Calculated properties

crystal & space group & system & method & remark & net moment [μB/atom] & experiment \\
\hline
WReSe4 & P-6m2 & - & r²SCAN & - & 0.16 & - \\
rhombohedral CoMo$_{3}$Ru$_{3}$ & R3m & (0001) in-plane biaxial strain of +1.5% & GGA-PBEsol & - & 0.13 & - \\
W2TaReS8 & P-6m2 & - & PBE+D3(BJ) & - & 0.04 & - \\
Ni3Fe & R-3m & - & r²SCAN & - & 1.20 & Ni3Fe (Pm-3m): saturation moment per atom 1.183 μB (magnetic induction) \\
Sc2V2GeSi & P4mm & +2% uniaxial strain along [100], other dimensions held & GGA-PBEsol & - & 0.11 & - \\
tetragonal Fe & I4/mmm & (001) in-plane biaxial strain of +2% & vdW-DF-C09 & - & 0.00 & Fe (bct, I4/mmm): saturation moment per atom 2.2 μB (40 K, 0.8 nm film on MgO(001), Au capped, polarised neutron reflection) \\
tetragonal Cl$_{4}$CuZn & P-4m2 & under biaxial strain of -2.25% in the (001) plane, other dimensions fixed & PBE+D3 & - & 0.17 & - \\
orthorhombic HfO$_{8}$V$_{3}$ & Pmm2 & - & GGA-PBE & - & 0.25 & - \\
monoclinic Fe$_{5}$Ni$_{2}$ & C2/m & under biaxial strain of +2.4% in the (001) plane, other dimensions fixed & GGA-PBE & - & 2.05 & - \\
Co6Pd & C2/m & -3% biaxial strain in the (100) plane, other dimensions held & WC & - & 1.43 & - \\
La2Mn3AuSi4 & P-4m2 & - & DFT-LDA & doubtful & 0.54 & - \\
monoclinic As$_{2}$CrNiSe$_{6}$ & C2 & - & rev-vdW-DF2 & - & 0.20 & - \\
CrFeO$_{4}$ & - & isolated sheet, uniaxial strain of +3% in the sheet plane, transverse to the shortest primitive vector, no Poisson relaxation & PBE+U & - & 1.00 & - \\
tetragonal F$_{6}$KV & P4$_{2}$/mcm & - & PBE+U & - & 0.00 & - \\
CrTiHfN3 & P3m1 & - & r²SCAN & - & 0.00 & - \\
Ca2Mn2N & P4/mmm & -1% biaxial strain in the (001) plane & r²SCAN+rVV10 & - & 0.00 & - \\
Fe4Pt3Pd & Cmmm & +1% biaxial strain in the (010) plane, other dimensions held & GGA-PBE & - & 1.65 & - \\
Ni2MnGa & Fm-3m & +1.5% uniaxial strain along [111] & r²SCAN & - & 1.17 & unstrained Ni2MnGa (Fm-3m): saturation moment per atom 1.04 μB \\
Cu3Au-type MnNi$_{3}$ & - & - & GGA-PBE & - & 1.20 & saturation moment per atom 1.1 μB (Cu3Au type, 0 K, ordered state) \\
tetragonal FeO$_{6}$Sr$_{2}$V & I4/m & - & r²SCAN & - & 0.00 & - \\
tetragonal O$_{6}$RuSr$_{2}$Ti & P4/mmm & (100) in-plane biaxial strain of +1.2% & r²SCAN & - & 0.20 & - \\
orthorhombic NbO$_{4}$Ru & Cmmm & (001) in-plane biaxial strain of +2% & r²SCAN & - & 0.21 & - \\
tetragonal CaCoPdSb$_{2}$ & P-4m2 & - & optB88-vdW & - & 0.00 & - \\
cubic Fe$_{4}$HfY & F-43m & - & GGA-PBEsol & - & 1.01 & - \\